Simulation summary

At the SevenNet-0 (machine-learned potential) level, monoclinic SiO₂ (No. 12) shows a mean atomic volume of 8.5 Å³/atom. Experimentally, SiO2 (P3121) has a volume of 12.58 Å³/atom (diffraction).